DFT results

crystal  symmetry  system  method  remark  result  expt.
SrCAs2  R-3m  -  DFT (r2SCAN)  -  density 3.041 g/cm³; mean distance to the nearest neighbour 2.118 Å; lattice constant a 5.050 Å; lattice constant c 18.50 Å; mean distance from the As site to its first shell of neighbours 1.755 Å  -
rock-salt GaTe  Fm-3m, cubic  -  DFT (r2SCAN)  without LO-TO splitting  top optical phonon 69 cm⁻¹  GaTe (C2/m): highest zone-centre phonon 284 cm⁻¹ (Raman scattering)
barium lutetium oxide Ba3Lu4O9  R32, rhombohedral  -  r2SCAN+D3(BJ)  without LO-TO splitting  top optical phonon 699 cm⁻¹  -
intermetallic YZnSn2  P4/nmm, tetragonal  -  rev-vdW-DF2  -  volume 23.1 Å³ per atom  -
SnGeSSe  R3m, rhombohedral  -  DFT (r2SCAN)  -  energy of formation -0.28 eV per atom  -
Y3LaSb2Se2  Pm, monoclinic  -  DFT (r2SCAN)  -  volume 28.1 Å³ per atom  -
cesium scandium selenide CsScSe2  P-3m1, trigonal  -  hybrid DFT (HSE06)  -  calculated band gap 2.33 eV  -
intermetallic ScNi4Cd  F-43m, cubic  cell parameters taken from ScNi4Zn  HISS  -  calculated band gap 0.00 eV  -
c-BAs  -  uniaxially strained by -2% along [001]  DFT (r2SCAN)  -  lowest optical phonon at the zone centre (negative if imaginary) 706.9 cm⁻¹; mean lattice thermal conductivity at 300 K 1410 W/(m K); lattice thermal conductivity across the c axis at 300 K 1428 W/(m K); lattice thermal conductivity along the c axis at 300 K 1375 W/(m K); mean lattice thermal conductivity at 300 K with a single isotope of each element 1654 W/(m K)  unstrained BAs (F-43m): thermal conductivity 1160 W/(m K) (295 K, time-domain thermoreflectance); unstrained BAs (zincblende, F-43m): thermal conductivity 11.4 W/(cm K), thermal conductivity 1260 W/(m K) (single crystal, 298 K, isotopically pure 10B, highest of many spots, time-domain thermoreflectance)
Cs3OI  Pm-3m, cubic  -  HISS+SOC  -  calculated band gap 2.09 eV  -
lead tin fluoride Pb2SnF8  C2/m, monoclinic  -  MS-B86bl  -  mean electron mass 0.94 electron masses  -
CsYS2  P63/mmc  -  MS-B86bl  -  volume 30.0 Å³ per atom  -